Simulation summary

Formula, Space group, Theory, Average volume per atom [Å3/atom], experiment
lead tellurate, C2/c, HSE06, 13.5, -
silver iodide, P-6m2, r2SCAN+D4, 37.0, AgI (P6mm): volume = 34.45 Å³/atom (diffraction)
Li2MgO2, Pbcn, r2SCAN, 9.5, -
CsRb2, P-3m1, r2SCAN, 102.9, -
Cd2SiS4, I-42m, r2SCAN, 24.8, -
Ca3Ga4Ge, I4/mcm, r2SCAN, 23.1, -
NbMoCN, P3m1, r2SCAN, 10.7, -
BiNiNbO5, Pm, r2SCAN+rVV10, 13.7, -
GaHfS4Cl, Pmmn, r2SCAN+rVV10, 21.3, -
SrSiHF7, P1, r2SCAN, 13.3, -
LaH, P42/mmc, r2SCAN+rVV10, 21.2, -
tellurium dioxide, P-421m, r2SCAN+rVV10, 16.9, TeO2 (P41212): volume = 14.66 Å³/atom (diffraction)